Calculated properties

According to GFN1-xTB (tight binding), Ga4AlP2As3 in No. 160 ((0001) plane strained biaxially by -0.5%) has an energy relative to the unstrained structure of 0.470 meV atom⁻¹ and an average of the two in-plane principal stresses (tension taken as positive) of -0.679 GPa.

According to PET-OMat-S (machine-learned potential), lanthanum lutetium oxide (LaLuO3) in No. 156 (external pressure of 8 GPa) has an average volume per atom of 13.8 Å³/atom.

At the LDA level, B12PbSn in No. 123 (external pressure of 12 GPa) (remark: doubtful) shows an electron effective mass of 0.26 mₑ.

According to revPBE, BaCaNb2O6 in No. 123 ((110) in-plane biaxial strain of +1.5%, no out-of-plane cell relaxation) has a near-Fermi-level density of states (DOS, window half-width ≈ 0.2 eV) of 0.258 states/eV per atom.

At the HSE level, SbGaN2 in No. 156 shows a calculated band gap of 0.37 eV.

At the MACE-MPA-0 (machine-learned potential) level, Sr2ZrRuO6 in No. 87 ((001) plane strained biaxially by +3.6%) shows an average volume per atom of 14.1 Å³/atom.

At the LDA level, silica (SiO2) in No. 180 (ε_[1-100] = -0.75%, uniaxial) (remark: doubtful) shows a mh* (harmonic average over directions) of 2.651 mₑ.

According to r²SCAN, Ti3VSi4 in No. 47 has a near-Fermi-level density of states (DOS, window half-width ≈ 0.2 eV) of 0.585 states/eV per atom.

According to rev-vdW-DF2, Ge2SSe in Pmn21 (+2.4% biaxial strain in the (010) plane) has an average volume per atom of 23.1 Å³/atom.

At the MACE-MPA-0 (machine-learned potential) level, IrSnO4 in Cmmm (+1% biaxial strain in the (100) plane) shows an energy relative to the unstrained structure of 3.027 meV atom⁻¹ and an average of the two in-plane principal stresses (tension taken as positive) of 3.944 GPa.

According to MACE-MPA-0 (machine-learned potential), Mg2SnGeO6 in No. 146 (remark: without LO-TO splitting) has a highest phonon wavenumber at q = 0 (without LO–TO splitting) of 634 cm^-1.

At the rSCAN level, TiV4Si3 in No. 140 ((001) plane strained biaxially by +2.4%) (remark: doubtful: the average over energy may be far from the value at the Fermi level itself, and can even change the other way) shows a near-Fermi-level density of states (DOS, window half-width ≈ 0.4 eV) of 0.742 states/eV per atom.

According to PBE+D3(BJ), sodium hydrosulfide (NaSH) in No. 11 has a d_min(Na–any atom) of 2.585 Å.

At the r²SCAN level, Sc3Al2N5 in Immm shows a mh* (harmonic average over directions) of 0.416 mₑ.

At the WC level, PbCuPF in No. 123 shows a formation energy of -0.54 eV per atom.

At the LDA level, cadmium telluride (CdTe) shows a calculated minimum vertical band gap of 0.457 eV. As measured, it has a band gap of 1.45 eV (cubic).

According to GW (G0W0 from PBE), aluminum arsenide (AlAs) has a calculated band gap of 2.14 eV. Experimentally, AlAs (F-43m) has a band gap of 2.16 eV.

At the HSE level, Pb3Ti2SnO9 in No. 99 shows a calculated band gap of 2.88 eV.

At the GGA-PBE level, MnWCoNi in No. 69 ((001) plane strained biaxially by +1.5%) shows a calculated band gap of 0.00 eV.

According to rigid-ion Morse (force field), Zn2Sn3O8 in No. 12 (external pressure of 1.5 GPa) has an average volume per atom of 12.1 Å³/atom.

At the GGA-PBE level, a two-dimensional structure of Sr2FeO2I2 shows a near-Fermi-level density of states (DOS, window half-width ≈ 0.2 eV) of 0.252 states/eV per atom, a spin polarisation near the Fermi level of -73.61 % and a largest on-site spin moment of 3.378 Bohr magnetons.

According to GGA-PBE, Al4PAs3 in No. 121 has a theoretical density of 3.306 g/cm^3, a mean NN distance of 2.429 Å, a lattice parameter a of 5.675 Å, a c of 11.35 Å and a ⟨dNN⟩ (Al site, 4-fold coordination) of 2.457 Å.

According to PET-OMat-S+D3(BJ) (machine-learned potential), InGaAlN3 in No. 8 has a bulk modulus B0 of 161 GPa.

At the GGA-PBE level, Ge2S3Te in No. 166 shows a near-Fermi-level density of states (DOS, window half-width ≈ 0.4 eV) of 0.348 states/eV per atom.

At the LDA level, PtNi3Si4 in No. 6 shows a near-Fermi-level density of states (DOS, window half-width ≈ 0.2 eV) of 0.269 states/eV per atom.

At the GGA-PBE level, Y2InN3 in No. 164 shows a calculated minimum vertical band gap of 1.990 eV.

According to GGA-PBEsol, zinc fluoride (ZnF2) in No. 225 (external pressure of 2.5 GPa) has an average volume per atom of 10.2 Å³/atom. Measurements on ZnF2 (P42/mnm) at ambient pressure find a volume of 11.56 Å³/atom (diffraction).

According to LDA, gallium selenide (GaSe) in No. 194 (remark: doubtful: it includes the strain energy of another functional's geometry) has a relative energy E_rel (reference: P-6m2 structure) of 228.1 meV atom⁻¹.

At the GGA-PBE level, Cr2WMoN4 in No. 8 ((100) plane strained biaxially by -1.2%) shows an average volume per atom of 9.1 Å³/atom.

According to vdW-DF-C09, TiNi2Zn in No. 225 has an average volume per atom of 12.2 Å³/atom.

According to PET-OMat-S (machine-learned potential), GeSi4C in No. 44 (ε_[001] = -1%, uniaxial) has an average volume per atom of 17.2 Å³/atom.

According to PBE+U, Li3Co4BiO8 in No. 12 has an average volume per atom of 10.2 Å³/atom.